compound  symmetry  system  theory  remark  result  lab value
monoclinic In₅ZnPd₆  C2/m, No. 12  (010) surface plane, 20.5 Å thin film  HSE06  -  work function 4.50 eV  -
rhombohedral Sn₂Na₃F₆Cl  R-3c, No. 167  -  SevenNet-0 (machine-learned potential)  -  formation energy -2.37 eV per atom  -
orthorhombic SnRu₂La₅  Fmmm, No. 69  Y replacing La (Y_{La}) (4-fold site), 1 of 20 replaced  PBEsol  -  density of states within about 0.4 eV of the Fermi level 0.896 states/eV per atom  -
VInO₄-V  -  Cu replacing In (Cu_{In}), 1 of 4 replaced  HSE06  -  calculated widest gap near the Fermi level 1.595 eV; calculated gap between filled and empty levels 1.595 eV; net spin moment of the cell 2 μB; largest spin moment on one atom 1.021 μB  -
tetragonal AlRh₂Mg₂  P4/mbm, No. 127  (100) surface plane, 9.4 Å thin film  r²SCAN  -  surface energy 1.93 J/m²  -
monoclinic AuCaBaO₂Cl  P2/m, No. 10  -  HSE06  -  mean distance from Ba to its 3 nearest neighbours 2.557 Å; mean distance from Ca to its 3 nearest neighbours 2.271 Å  -
monoclinic TiZrSr₂O₆  C2/m, No. 12  neutral Zr vacancy defect (Vac_{Zr}), 40-atom cell, μ_i = μ_i(pure element)  SevenNet-l3i5 (machine-learned potential)  -  formation energy 14.68 eV  -
monoclinic MoZrHfO₆  Cm, No. 8  -  MS0  -  calculated band gap 0.00 eV  -
wolframite-type NbScO₄  -  (110) surface plane, 3.7 Å thin film  HSE12s  -  calculated band gap 5.22 eV  bulk NbScO4 (monoclinic wolframite-type, P2/c): band gap = 4.8 eV (powder, UV-vis diffuse reflectance)
ZrHfCSi  -  film with its surfaces parallel to the (110) planes, thickness: approx. 12 Å, indexing: ordered cell  r²SCAN  -  density of states within about 0.2 eV of the Fermi level 0.197 states/eV per atom  -
tetragonal Mn₂B  I4/mcm, No. 140  -  PBEsol  -  density of states within about 0.4 eV of the Fermi level 0.953 states/eV per atom  -
trigonal PdLi₂Br₆  P-31m, No. 162  neutral Li vacancy defect (Vac_{Li}), 27-atom cell, μ_i = μ_i(pure element)  HSE06+D3(BJ)  doubtful: it includes the strain energy of another functional's geometry  formation energy 4.94 eV  -
rhombohedral Cu₂Pt₂Co  R3m, No. 160  (11-20) surface plane, 6.7 Å thin film  PBEsol  -  density of states within about 0.2 eV of the Fermi level 0.880 states/eV per atom; spin polarisation near the Fermi level -41.02 %; largest spin moment on one atom 1.954 μB  -
hexagonal Ga₂CoHf₆  P-62m, No. 189  Mo replacing Hf (Mo_{Hf}) (13-fold site), Mo doping level: 16.7%  HSE06  -  density of states within about 0.4 eV of the Fermi level 0.718 states/eV per atom  -
rhombohedral Ti₄ZrN₂  R-3m, No. 166  Fe replacing Ti (Fe_{Ti}) (site 2 of 2), 1 of 16 replaced  LDA  doubtful: it includes the strain energy of another functional's geometry  substitution energy 2.15 eV  -
CdBaOS  -  film with its surfaces parallel to the (11-20) planes, ~8 Å thick, indexed on the ordered crystal's axes, outermost Ba replaced by Pb  HSE06  -  calculated smallest direct gap 3.500 eV  -
monoclinic GaCuMg₄  C2/c, No. 15  -  SevenNet-0 (machine-learned potential)  -  bulk modulus 39 GPa  -
CaTa2NbO8  Cm  -  r²SCAN  -  density of states within about 0.4 eV of the Fermi level 0.266 states/eV per atom; energy of mixing from CaNb3O8 and CaTa3O8 in the Cm structure -12.44 meV/atom  -
orthorhombic CdPb₄S₅  Immm, No. 71  -  PET-MAD-S 1.6 (machine-learned potential)  -  volume 25.4 Å³ per atom  -
orthorhombic SnCa₂Se₄  Pbam, No. 55  Br replacing Se (Br_{Se}) (next to 4 Ca and 1 Sn), 1 of 16 replaced  r²SCAN  -  substitution energy -0.63 eV  -
trigonal TiHf₂S₂Se₄  P-3m1, No. 164  neutral Ti antisite on the Hf site (Ti_{Hf}), 36-atom cell, μ_i = μ_i(pure element)  r2SCAN+D3(BJ)  -  formation energy 0.73 eV  -
SnPbGeBr6  P312  -  DD-r2SCANH  -  calculated band gap 3.18 eV  -
hexagonal Y₃Ca  P-6m2, No. 187  (11-20) surface plane, 3.6 Å thin film  r²SCAN  doubtful: the cells may differ in a second way, such as a distortion that only some of them made, so their differences needn't come from the stated change  surface energy 0.96 J/m²  -
rhombohedral PtZnSr₃O₆  R-3c, No. 167  Cd replacing Zn (Cd_{Zn}), 1 of 4 replaced  GW (G0W0@PBEsol)  -  calculated widest gap near the Fermi level 3.746 eV; calculated gap between filled and empty levels 3.746 eV  -
cubic GaAgPtMg  F-43m, No. 216  (110) surface plane, 6.7 Å thin film  r²SCAN  -  work function 4.34 eV  -
TiNi3  I4/mmm  (100) surface, 5.3 Å film  r²SCAN  -  mean distance to the nearest neighbour 2.467 Å; distance between the film's outermost nuclei 3.522 Å; shortest distance between two atoms 2.453 Å  -
hexagonal Mo₃RbSe₃  P6₃/m, No. 176  (0001) surface plane, 11.2 Å thin film  r²SCAN  -  work function 4.34 eV  -
Zn2Al3MnS8  R-3m  -  r²SCAN  -  formation energy -1.13 eV per atom  -
tetragonal Cu₂Au  I4/mmm, No. 139  (110) surface plane, 6.5 Å thin film  r2SCAN+SOC  doubtful: it includes the strain energy of another functional's geometry  surface energy 1.24 J/m²  -
Ni₂PtCo₃  -  film with its surfaces parallel to the (100) planes, ~11 Å thick, indexed on the ordered crystal's axes, outermost Ni replaced by Cu  BEEF-vdW  -  density of states within about 0.2 eV of the Fermi level 1.095 states/eV per atom; spin polarisation near the Fermi level -69.47 %; largest spin moment on one atom 1.891 μB  -
Ca4Pb6As6O24BrCl  P-3  -  PBEsol  -  volume 15.3 Å³ per atom  -
TaRuRh2  P4/mmm  neutral Rh-on-Ta antisite, 32-atom cell  HSE06  -  density of states within about 0.4 eV of the Fermi level 0.573 states/eV per atom  -